DFT results

We ran HSEsol on monoclinic Ga$_{2}$Se$_{3}$ and found that its cell volume per atom is 24.3 Å3/atom. As measured, Ga2Se3 (Cc) has a volume of 24.56 Å³/atom (diffraction). We ran DFT-HSE06 on Ca$_{3}$TeO$_{6}$ (R$\bar{3}$, no. 148) and found that its cell volume per atom is 14.1 Å3/atom. We ran DFT-r2SCAN on V$_{7}$Cr (I4/mmm, no. 139) and found that its cell volume per atom is 13.0 Å3/atom. We ran r2SCAN+rVV10 on Sr2Al2SiO7 (P-421m) and found that its cell volume per atom is 13.3 Å3/atom. We ran DFT-HSE06 on K$_{2}$GeTeO$_{6}$ (R3, no. 146) and found that its cell volume per atom is 14.3 Å3/atom. We ran DFT-r2SCAN on NaSr$_{2}$IrO$_{6}$ (P2$_{1}$/c, no. 14) and found that its cell volume per atom is 13.4 Å3/atom. When Ag$_{3}$SbTe$_{3}$ (Pnma, no. 62) is calculated with r2SCAN+rVV10, the cell volume per atom is 28.5 Å3/atom. When Ca4Hf4O11 (Pm) is calculated with DFT-r2SCAN, the cell volume per atom is 13.4 Å3/atom.